| Crystal | Space group | System | Functional | Remark | Result | measured |
|---|---|---|---|---|---|---|
| platinum(II) sulfide | P42/mmc, No. 131 | under +2.25% shear between [001] and [100] | PBEsol on HSE06 bands + SOC | - | directionally averaged electron mobility at 300 K 385.0 cm2/V·s | - |
| cubic perovskite CsYbCl3 | Pm-3m | - | M06-SX | - | average volume per atom 31 Å3/atom | - |
| Rb3AlGa2Bi3H3 | R3 | - | PBEsol | - | isotropic shear modulus μ (Hill approximation) 13.81 GPa; Young's modulus (Voigt–Reuss–Hill average) 34.61 GPa; largest normal-mode wavenumber at the simulation cell's Brillouin-zone center 1549 cm-1; ΔH_mix relative to RbGaBiH (P3m1) and RbAlBiH (P3m1) 2.048 meV per atom; ν_VRH 0.253; isotropic aggregate V_P 2.792 km/s | - |
| TiN | P-6m2 | - | HSE06 | - | average volume per atom 10 Å3/atom | TiN (Fm-3m): volume 9.49 Å³/atom (diffraction) |
| Ag2CuZn | P4mm | on the lattice of Ir2CuZn | LDA | doubtful: it relaxed to a cell whose proportions differ from the given one's by over 8% | calculated energy gap 0.0 eV | - |
| Au2GeSSe2 | Cmc21, No. 36 | - | PET-OMat-S (machine-learned potential) | doubtful: it relaxed to a cell whose proportions differ from the given one's by over 8% | isotropic shear modulus μ (Hill approximation) 4.58 GPa; Young's modulus (Voigt–Reuss–Hill average) 10.97 GPa; ν_VRH 0.199; isotropic aggregate V_P 1.441 km/s; v_t (polycrystal) 0.883 km/s; elastic-constant Debye temperature T_D 92.43 K | - |
| zinc-blende CdS | F-43m | +6.75% shear strain between [001] and [110] | SCAN+rVV10 | - | calculated energy gap 1.3 eV | unstrained CdS (sphalerite, F-43m): band gap 2.4 eV |
| tantalum monoxide | R-3m, No. 166 | - | LDA | - | average volume per atom 11 Å3/atom | TaO (Fm-3m): volume 10.81 Å³/atom (diffraction) |
| In4SSe | C2/m | +1% biaxial strain in the (001) plane | PBEsol | - | min. optical phonon freq. at Γ (imag. as negative) 37.31 cm-1 | - |
| InAlB2P4 | Pm, No. 6 | - | LDA | - | formation enthalpy -0.1 eV atom⁻¹ | - |
| LuTiAl6 | P-6m2, No. 187 | - | r²SCAN+D3(BJ) | - | density of states within about 0.2 eV of the Fermi energy 0.457 states/eV per atom | - |
| elpasolite Cs2KScCl6 | Fm-3m | - | r2SCAN | - | ⟨ε_∞⟩ 2.627; static refractive index n(0) averaged over directions 1.621; extraordinary minus ordinary refractive index 0.000 | - |